## LiMgPO4 (space group Cmcm)
DFT-r2SCAN results
bulk modulus B_0: 118 GPa

## tetragonal FOY
DFT-r2SCAN results
bulk modulus B_0: 136 GPa

## N2NaRe (space group No. 194)
DFT-r2SCAN results
bulk modulus B_0: 198 GPa

## C40 CrSi2
DFT-r2SCAN results
bulk modulus B_0: 216 GPa
observed: bulk modulus = 172 GPa (single crystal)

## PaIr3Be (space group Pm-3m)
DFT-r2SCAN results
bulk modulus B_0: 235 GPa

## Pd6Sr2Tl (space group No. 12)
DFT-r2SCAN results
bulk modulus B_0: 90 GPa

## Be2O4Si (space group No. 122)
DFT-r2SCAN results
bulk modulus B_0: 205 GPa
observed: Be2O4Si (phenakite, R-3): bulk modulus = 201 GPa (high-pressure diffraction)

## Ac2O3 (space group No. 164)
DFT-r2SCAN results
bulk modulus B_0: 108 GPa